{"formula": "UY₃Tl₃Se₈", "sg": "R3̄m", "xc": "r²SCAN+rVV10", "calculated smallest direct gap [eV]": 0.83}
{"formula": "monoclinic perovskite MnBiO₃", "sg": "C2/c", "xc": "B3LYP", "cell parameter a [Å]": 9.753, "lattice parameter b [Å]": 5.763, "unit cell dimension c [Å]": 10.039, "unit cell parameter beta [°]": 111.96, "measured": "a = 9.552, b = 5.627, c = 9.878 Å (single crystal, 300 K, single-crystal X-ray diffraction, on the paper's own axes)"}
{"formula": "Tl₃AsSe₃", "sg": "R3m", "xc": "r²SCAN+rVV10", "single-axis rms displacement u_rms (Tl, 298 K) [Å]": 0.196, "single-axis rms displacement u_rms (As, 298 K) [Å]": 0.142, "single-axis rms displacement u_rms (Se, 298 K) [Å]": 0.174}
{"formula": "FeCrY₂", "sg": "R3m", "xc": "DFT-r2SCAN", "Néel point [K]": 667, "magnetic transition temperature from mean-field theory (MFT) [K]": 2250, "magnon bandwidth [meV]": 601, "maximum magnon velocity [km/s]": 28}
{"formula": "LaIrB", "sg": "Cmce", "xc": "DFT-r2SCAN", "zz component of the Ir electric-field-gradient tensor in its principal axis system [×10²¹ V/m²]": 42.6, "EFG asymmetry parameter η at the Ir site": 0.98}
{"formula": "Ga₄CuPt", "sg": "P4/mmm", "xc": "DFT-r2SCAN", "zz component of the Pt electric-field-gradient tensor in its principal axis system [×10²¹ V/m²]": -0.96, "EFG asymmetry parameter η at the Pt site": 0.00}
{"formula": "Ge₅Te₄Se", "sg": "C2/m", "case": "p-type transport", "xc": "HSE06 with spin–orbit coupling", "300 K Seebeck coefficient when doped to 1e+21 carriers per cubic centimeter [μV/K]": 36}
{"formula": "BiCu2NpO2S2", "sg": "P4mm", "xc": "DFT-r2SCAN", "magnetization M [Bohr magnetons per atom]": 0.50}
{"formula": "Ra(110)/Bi₄Ge₃O₁₂(110) interface", "xc": "r²SCAN+rVV10 with HSE06 band edges", "remark": "this method failed a lab check: a barrier's change between two metals on one substrate", "n-type Schottky barrier height [eV]": 0.74}
{"formula": "Th2O(PO4)2", "sg": "Cmce", "case": "Gd on Th's site, in the growth that favours it most", "xc": "r²SCAN with HSE06 band edges", "formation energy (E_F = E_g/2) [eV]": 0.29}
{"formula": "Ti2NbIr", "sg": "Ama2", "xc": "DFT-r2SCAN", "zz component of the Ir electric-field-gradient tensor in its principal axis system [×10²¹ V/m²]": 2.92, "EFG asymmetry parameter η at the Ir site": 0.93}
{"formula": "Mo2RhIr", "sg": "Pmm2", "xc": "DFT-r2SCAN", "zz component of the Ir electric-field-gradient tensor in its principal axis system [×10²¹ V/m²]": -3.56, "EFG asymmetry parameter η at the Ir site": 0.66, "abs(C_Q) for Ir [MHz]": 70.2, "highest Ir NQR frequency [MHz]": 37.6}
{"formula": "Zn₄Mg₅Ba₂", "sg": "C2/m", "xc": "DFT-r2SCAN", "C22 [GPa]": 42.1}
{"formula": "In₃AsSe₃", "sg": "Cm", "xc": "r²SCAN+rVV10", "single-axis rms displacement u_rms (In, 0 K) [Å]": 0.044, "single-axis rms displacement u_rms (As, 0 K) [Å]": 0.044, "single-axis rms displacement u_rms (Se, 0 K) [Å]": 0.049}
{"formula": "TiK₂O₃", "sg": "Cmcm", "case": "Al_Ti defect, in the growth that favours it most", "xc": "r²SCAN with HSE06 band edges", "formation energy (E_F = E_g/2) [eV]": 0.75}
{"formula": "HfS₃/BiOI bilayer", "xc": "r²SCAN+rVV10", "interface dipole (ID) [eV]": -0.002}
{"formula": "Bi₂Mn₂Ca", "sg": "P3̄m1", "xc": "DFT-r2SCAN", "Néel point [K]": 101, "magnetic transition temperature from mean-field theory (MFT) [K]": 417, "magnon bandwidth [meV]": 33, "measured": "Néel temperature 150 K (by magnetic susceptibility and heat capacity, on a single crystal)"}
{"formula": "PuCeNa₂Se₄", "sg": "P2/m", "xc": "r²SCAN+rVV10", "average Bader charge of Na [e]": 0.86, "average Bader charge of Ce [e]": 1.80, "average Bader charge of Pu [e]": 1.74, "average Bader charge of Se [e]": -1.31}
{"formula": "MgCaB₁₄", "sg": "Imma", "case": "Vac_B defect, site 8h at 0 0.14 0.38", "xc": "r²SCAN with HSE06 band edges", "(1-/2-) double acceptor level below the conduction band [eV]": 0.06}
{"formula": "BeHgSe₂", "sg": "P4̄m2", "xc": "DFT-r2SCAN", "zz component of the Hg electric-field-gradient tensor in its principal axis system [×10²¹ V/m²]": -15.7, "EFG asymmetry parameter η at the Hg site": 0.00, "abs(C_Q) for Hg [MHz]": 147, "highest Hg NQR frequency [MHz]": 73.3}
{"formula": "Pt₈NiW₂", "sg": "C2/m", "xc": "DFT-r2SCAN", "EFG asymmetry parameter η at the Ni site": 0.41}
{"formula": "Si(111)/CaIr₂P₂(0001) stack", "xc": "r²SCAN+rVV10", "interface separation energy [J/m2]": 2.66, "dipole-induced potential shift at the interface [eV]": 0.23}
{"formula": "wolframite-type ScNbO4", "sg": "P2/c", "case": "Ti on Nb's site", "xc": "r²SCAN with HSE06 band edges", "remark": "further charges may be stable", "(1+/1-) transition level above the valence band [eV]": 1.12, "(1+/1-) transition level below the conduction band [eV]": 4.00}
{"formula": "amorphous Sr₀.₈Hf₀.₂O₁.₂/4H-SiC interface", "xc": "r²SCAN with hybrid band edges", "remark": "a learned potential made the glass; this method failed a lab check: barrier for electrons", "conduction band offset (CBO, the insulator relative to the semiconductor) [eV]": -0.136}
{"formula": "AlAu₂Ba₆", "sg": "Immm", "xc": "DFT-r2SCAN", "number of interstitial electrons per formula unit": 0.26}
{"formula": "ZnBa₂O₃", "sg": "C2/c", "case": "Baᵢ defect, in the growth that favours it most", "xc": "r²SCAN with HSE06 band edges", "remark": "further charges may be stable", "formation energy (E_F = E_g/2) [eV]": 3.20}
{"formula": "SnFe₂TlCl₈", "sg": "P1", "xc": "r²SCAN+U+rVV10", "VB1–VB2 splitting in the spin channel of the VBM [eV]": 0.50}
{"formula": "fergusonite NbLaO₄", "sg": "C2/c", "case": "La_Nb defect, in the growth that favours it most", "xc": "r²SCAN with HSE06 band edges", "E_form at the VBM (q = -1) [eV]": 4.54, "E_form at the VBM (q = -2) [eV]": 5.89}
{"formula": "NiCr₅V₆", "sg": "Immm", "xc": "r²SCAN with spin–orbit coupling", "orbital moment μ_L of Ni for b-axis magnetisation [Bohr magnetons]": 0.011, "local orbital moment on Ni for spin quantisation along the c axis [Bohr magnetons]": 0.016}
{"formula": "Zn₄MgO₅", "sg": "P3m1", "xc": "GW (G0W0@r²SCAN)", "calculated electronic band gap [eV]": 3.42, "measured": "Zn0.8Mg0.2O (alloy, wurtzite, P63mc): optical gap 3.75 eV (film, 300 K, nominal composition, Mg fraction 0.1725 by EDX, Tauc plot of absorption)"}
{"formula": "BP(110)/IrSb₃(110) interface", "xc": "r²SCAN+rVV10 with HSE06 band edges", "valence band discontinuity ΔE_v (positive if higher in the film) [eV]": -1.22, "conduction band discontinuity ΔE_c (positive if higher in the film) [eV]": 0.03}
{"formula": "ZnFe", "sg": "Pmma", "xc": "r²SCAN with spin–orbit coupling", "orbital moment μ_L of Fe for b-axis magnetisation [Bohr magnetons]": 0.059, "local orbital moment on Fe for spin quantisation along the c axis [Bohr magnetons]": 0.051}